As measured, BaAgBi (P63/mmc) has a volume of 32.39 Å³/atom (diffraction). At the GAM level, BaAgBi in P63/mmc shows an average volume per atom of 36.8 Å³/atom.
According to r2SCAN+D4, CaMgZn2In in I-4m2 has a computed energy gap of 0.00 eV.
In the lab, GaP0.5As0.5 (alloy, F-43m) shows a smallest direct gap of 2.04 eV (polycrystal, 1e+17 carriers per cm³, 300 K, electroreflectance). At the PBE0-1/3 level, Ga2PAs in P3m1 shows a computed minimum vertical band gap of 2.765 eV.
At the PET-OMat-S (machine-learned potential) level, Cu5NiSn3Sb3 in R3 shows a formation enthalpy of -0.05 eV/atom.
In the lab, unstrained PbO (phase not stated) shows a band gap of 2.8 eV. At the HSE06 level, PbO in Pnma (-1% biaxial strain in the (100) plane) shows a computed energy gap of 2.54 eV.
At the SG4 level, In2SiGeS6 in Cm (remark: doubtful: it includes the strain energy of another functional's geometry) shows a formation enthalpy of -0.41 eV/atom.
According to r2SCAN, CdCu4O5 in I-4m2 has a formation enthalpy of -0.62 eV/atom.
According to r2SCAN+rVV10, TiWS2Te2 in P3m1 has a formation enthalpy of -0.76 eV/atom.
According to OFR2, TiNbZr4Zn6 in I4/mmm (remark: doubtful: it includes the strain energy of another functional's geometry) has a formation enthalpy of -0.21 eV/atom.
At the r2SCAN level, MgLa2HfO6 in R-3 shows a formation enthalpy of -3.62 eV/atom.
At the HSEsol level, GaAlB2As4 in Amm2 shows a computed minimum vertical band gap of 1.340 eV.
According to HSE06, Ge6SiC in P3m1 has a computed energy gap of 0.00 eV.
At the HSE12s level, CrCo3Ni in Cm (remark: doubtful: it relaxed to a cell whose proportions differ from the given one's by over 8%) shows a computed energy gap of 0.00 eV.
At the PET-OMat-S+D3(BJ) (machine-learned potential) level, PtSe2I6 in P-1 shows a Hill shear modulus of 9.83 GPa, a polycrystalline Young's modulus (Hill) of 24.57 GPa and a Poisson's ratio (Voigt–Reuss–Hill average) of 0.250.
At the PET-MAD-S 1.6 (machine-learned potential) level, MgCd3Se2Te2 in Amm2 shows a Hill shear modulus of 13.96 GPa, a polycrystalline Young's modulus (Hill) of 37.67 GPa, a Poisson's ratio (Voigt–Reuss–Hill average) of 0.349, a longitudinal sound velocity v_l (polycrystalline) of 3.430 km/s, a polycrystalline transverse sound velocity of 1.652 km/s and an elastic Debye temperature θ_D of 175.2 K.
At the evGW0@PBEsol level, Al2HF5 in C2 shows a computed energy gap of 11.48 eV.